Formula, Symmetry, Case, expt., Method, Remark, Result
NaCl-type terbium nitride, -, -, "ordered moment 7 μB (powder, for Tb, neutron diffraction)", revTPSS, -, Fermi-surface average of v_F 1.405 10⁵ m/s; highest spin magnetic moment among all atomic sites 5.799 μ_B
NbAs, P63mc, -, -, GGA-PBE, -, Fermi-surface average of v_F 1.989 10⁵ m/s; ΔE relative to I41md 779.0 meV/atom
TiPd3, Pm-3m, on the lattice of TiRh3, -, r²SCAN, -, Fermi-surface average of v_F 2.852 10⁵ m/s
Al3Co, Pm-3m, -, -, LDA, doubtful, Fermi-surface average of v_F 5.544 10⁵ m/s
ZrN, P63/mmc, -, -, rev-vdW-DF2, doubtful, Fermi-surface average of v_F 4.677 10⁵ m/s
WSe3, Pm-3m, -, -, PBE+D3(BJ), doubtful, Fermi-surface average of v_F 5.487 10⁵ m/s
CsCl-type TiFe, -, -, -, LDA, -, Fermi-surface average of v_F 4.281 10⁵ m/s
BiInAsSb, "R3m, no. 160", -, -, WC, doubtful, Fermi-surface average of v_F 9.560 10⁵ m/s
VNiCu, "Imm2, no. 44", uniaxial [001] strain of -3%, -, GGA-PBEsol, -, "Fermi-surface average of v_F 3.665 10⁵ m/s; E_strain 9.787 meV/atom; σ (uniaxial, tension positive) -9.504 GPa"
Ag₂CoAl, "P4/mmm, no. 123", -, -, rev-vdW-DF2, -, Fermi-surface average of v_F 3.087 10⁵ m/s
VN, P63/mmc, at 9 GPa, -, GGA-PBEsol, doubtful, Fermi-surface average of v_F 2.453 10⁵ m/s
1T-VS2, P-3m1, on the lattice of CrS2, -, GGA-PBE, -, Fermi-surface average of v_F 1.489 10⁵ m/s; highest spin magnetic moment among all atomic sites 1.352 μ_B
body-centered cubic cadmium, -, -, -, vdW-DF-cx, doubtful, Fermi-surface average of v_F 14.74 10⁵ m/s; E − E_hcp 66.12 meV/atom
CuMo3, R-3m, -, -, LAK, doubtful, Fermi-surface average of v_F 5.099 10⁵ m/s
Pt₃Cd, "Pm-3m, no. 221", -, -, GGA-PBEsol, doubtful, Fermi-surface average of v_F 4.021 10⁵ m/s
B2 CoAl, Pm-3m, -, -, GGA-PBE, doubtful, Fermi-surface average of v_F 2.802 10⁵ m/s
LuIn₃, "Pm-3m, no. 221", -, -, WC, doubtful, Fermi-surface average of v_F 7.455 10⁵ m/s
ThPb, "R-3m, no. 166", -, -, r2SCAN+SOC, -, Fermi-surface average of v_F 4.863 10⁵ m/s
CdSiBi₂, "P3m1, no. 156", -, -, r²SCAN, -, Fermi-surface average of v_F 4.185 10⁵ m/s
trinickel silicide (Ni₃Si), "Pm-3m, no. 221", using the Ni₃Ge cell parameters, unstrained Ni3Si (Pm-3m): Young's modulus 139.3 GPa, GGA-PBEsol, -, Fermi-surface average of v_F 1.609 10⁵ m/s; Voigt–Reuss–Hill shear modulus 98.17 GPa; Hill-averaged Young's modulus 250.4 GPa; stiffness matrix element C11 284.2 GPa; stiffness matrix element C12 136.4 GPa; stiffness matrix element C44 118.7 GPa
manganese telluride (MnTe), "P6₃/mmc, no. 194", -, "ordered moment 5 μB (NiAs type, for Mn)", GGA-PBEsol, -, Fermi-surface average of v_F 3.146 10⁵ m/s; highest spin magnetic moment among all atomic sites 3.744 μ_B
NaSn₂, "I4/mmm, no. 139", -, -, r²SCAN, doubtful, Fermi-surface average of v_F 8.786 10⁵ m/s
ordered Hf₀.₅Zr₀.₅N, "P-6m2, no. 187", -, -, GGA-PBE, doubtful, Fermi-surface average of v_F 4.721 10⁵ m/s
ordered Ga₀.₅Al₀.₅, "C2/m, no. 12", +3% isotropic strain within the (001) plane, -, GGA-PBE, -, Fermi-surface average of v_F 13.02 10⁵ m/s
TiSi, P63/mmc, -, "TiSi (Pnma): Young's modulus 255 GPa (polycrystal, nanoindentation at 50 mN)", GGA-PBE, -, Fermi-surface average of v_F 3.050 10⁵ m/s; ΔE relative to Cmmm 153.2 meV/atom; Voigt–Reuss–Hill shear modulus 39.50 GPa; Hill-averaged Young's modulus 105.5 GPa
platinum ditelluride (PtTe₂), "P-3m1, no. 164", -, -, LDA, doubtful, Fermi-surface average of v_F 5.728 10⁵ m/s
TaCrN₂, "P4/mmm, no. 123", -, -, LDA, doubtful, Fermi-surface average of v_F 5.851 10⁵ m/s
simple cubic bismuth, -, -, -, r2SCAN+D3(BJ), doubtful, Fermi-surface average of v_F 17.32 10⁵ m/s
AgSn, "Pm-3m, no. 221", -, -, GGA-PBEsol, doubtful, Fermi-surface average of v_F 12.13 10⁵ m/s
Fe₂PBr, "R-3m, no. 166", P = 9 GPa, -, GGA-PBEsol, -, Fermi-surface average of v_F 1.801 10⁵ m/s; highest spin magnetic moment among all atomic sites 0.966 μ_B
MoAlN₂, "P4/mmm, no. 123", using the MoVN₂ cell parameters, -, GGA-PBE, -, Fermi-surface average of v_F 5.470 10⁵ m/s
rock-salt hafnium nitride, "Fm-3m, no. 225", -, -, WC, doubtful, Fermi-surface average of v_F 11.09 10⁵ m/s